{"formula": "rocksalt yttrium bismuthide", "xc": "r2SCAN+rVV10", "incompressibility [GPa]": 60}
{"formula": "silver cadmium aluminum telluride (AgCdAlTe3)", "sg": "Cm", "xc": "r2SCAN", "incompressibility [GPa]": 44}
{"formula": "manganese iron germanide (Mn4FeGe3)", "sg": "P-31m", "xc": "r2SCAN", "incompressibility [GPa]": 108}
{"formula": "intermetallic AuZnAl", "sg": "Fddd", "xc": "r2SCAN", "incompressibility [GPa]": 105}
{"formula": "scandium molybdenum nitride (Sc5MoN6)", "sg": "C2/m", "xc": "r2SCAN", "incompressibility [GPa]": 222}
{"formula": "gallium aluminum nitride (GaAl2N3)", "sg": "Cm", "xc": "r2SCAN+rVV10", "incompressibility [GPa]": 209}
{"formula": "titanium niobium carbide (Ti3NbC4)", "sg": "Pm-3m", "xc": "r2SCAN", "incompressibility [GPa]": 278}
{"formula": "intermetallic SrAu2Zn3", "sg": "P6/mmm", "xc": "r2SCAN", "incompressibility [GPa]": 81}
{"formula": "A15 Nb3Te", "xc": "r2SCAN", "incompressibility [GPa]": 176}
{"formula": "Nb4B3C2", "sg": "Cmcm", "xc": "r2SCAN", "incompressibility [GPa]": 295}
{"formula": "Ga4Bi3As", "sg": "P-43m", "xc": "r2SCAN+rVV10", "incompressibility [GPa]": 50}
{"formula": "yttrium scandium oxide (YSc3O6)", "sg": "P21/m", "xc": "r2SCAN", "incompressibility [GPa]": 182}
{"formula": "intermetallic KAuGa", "sg": "P213", "xc": "r2SCAN", "incompressibility [GPa]": 36}
{"formula": "intermetallic HfPtZn2", "sg": "F-43m", "xc": "r2SCAN", "incompressibility [GPa]": 157}
{"formula": "Mg2Ge2AsP3", "sg": "C2", "xc": "r2SCAN", "incompressibility [GPa]": 68}
{"formula": "CaBiO2I", "sg": "I4mm", "xc": "r2SCAN+rVV10", "incompressibility [GPa]": 50}
{"formula": "intermetallic TaNi2Al5", "sg": "I4/mmm", "xc": "r2SCAN", "incompressibility [GPa]": 154}
{"formula": "double perovskite barium indium tantalate", "xc": "r2SCAN", "incompressibility [GPa]": 160}
{"formula": "Ca3LaAu2", "sg": "P21/m", "xc": "r2SCAN", "incompressibility [GPa]": 39}
{"formula": "Li2ScZn4", "sg": "I4/mmm", "xc": "r2SCAN", "incompressibility [GPa]": 66}
{"formula": "Ti2NbB4", "sg": "Imm2", "xc": "r2SCAN", "incompressibility [GPa]": 251}
{"formula": "barium tritelluride", "sg": "P-421m", "xc": "r2SCAN+rVV10", "incompressibility [GPa]": 29}
{"formula": "cerium antimonide", "sg": "Fm-3m", "experiment": "bulk modulus = 71.5 GPa (powder, high-pressure X-ray diffraction)", "xc": "r2SCAN", "incompressibility [GPa]": 52}
{"formula": "monoclinic lanthanum oxyorthosilicate", "xc": "r2SCAN", "incompressibility [GPa]": 101}
{"formula": "calcium zinc phosphide (CaZn2P2)", "sg": "P-3m1", "xc": "r2SCAN", "incompressibility [GPa]": 74}
{"formula": "HfZrC", "sg": "Imma", "xc": "r2SCAN", "incompressibility [GPa]": 142}
{"formula": "intermetallic Ti5CuBi3", "sg": "P63/mcm", "xc": "r2SCAN+rVV10", "incompressibility [GPa]": 117}
{"formula": "MnCo2Ga8", "sg": "Cmmm", "xc": "r2SCAN", "incompressibility [GPa]": 91}
{"formula": "Zr5CuBi3", "sg": "P63/mcm", "xc": "r2SCAN+rVV10", "incompressibility [GPa]": 115}
{"formula": "indium niobium oxide (InNbO3)", "sg": "Fd-3m", "xc": "r2SCAN", "incompressibility [GPa]": 129}
{"formula": "scandium titanium nitride (ScTi4N5)", "sg": "Immm", "xc": "r2SCAN", "incompressibility [GPa]": 277}
{"formula": "Y2CuAl3", "sg": "Cm", "xc": "r2SCAN", "incompressibility [GPa]": 82}